rhombohedral Si₉C [R3m, no. 160] was studied in HISS (remark: doubtful), where its computed E_gap equals 0.40 eV. Within HSE06 hybrid DFT, cubic CaGeF₆ [Fm-3m, no. 225] (on the lattice of CaTiF6) is found to have a computed E_gap of 8.46 eV. Within HSE06 hybrid DFT, triclinic VTlOBr₃Cl [P1, no. 1] is found to have a computed E_gap of 1.11 eV. CdB2GeO6 [R-3] was studied in HSE06 hybrid DFT, where its computed E_gap equals 5.41 eV. pyrochlore scandium disilicate (at 8 GPa) was studied in DFT (PBEsol), where its computed E_gap equals 3.93 eV. Within mBJ, tetragonal magnesium boron nitride [P4/mmm, no. 123] (-1.6% biaxial strain in the (001) plane) is found to have a computed E_gap of 1.35 eV. Experimentally, AgAlO2 (Pna21) has a band gap of 2.95 eV (orthorhombic β). Within HSE06 hybrid DFT, orthorhombic silver aluminum oxide is found to have a computed E_gap of 2.39 eV. Within HISS, orthorhombic LiNaO [Cmmm, no. 65] is found to have a computed E_gap of 3.89 eV. orthorhombic SiGeO₄ [P2₁2₁2, no. 18] was studied in DD-RSH-CAM, where its computed E_gap equals 7.35 eV. Experiment gives GeP (C2/m) a band gap of 0.9 eV. trigonal germanium phosphide [P-3m1, no. 164] was studied in OFR2, where its computed E_gap equals 0.00 eV. Within HSE06 hybrid DFT, MgYAu4 [F-43m] is found to have a computed E_gap of 0.00 eV. YAP (yttrium orthoaluminate) (-1.2% uniaxial strain along [100]) was studied in WC, where its computed E_gap equals 5.51 eV. Experiment gives SiC (F-43m) a band gap of 2.36 eV (3C, 300 K). 3C-silicon carbide was studied in DFT-LDA, where its computed E_gap equals 1.30 eV. Within LC-ωPBE, trigonal Al₃InNAs₃ [P3m1, no. 156] is found to have a computed E_gap of 3.85 eV. SrAg2Ga [R-3m] (-0.8% uniaxial strain along [1-100]) was studied in HSE06 hybrid DFT, where its computed E_gap equals 0.00 eV. ScAlN2 [R-3m] was studied in r²SCANh, where its computed E_gap equals 1.84 eV.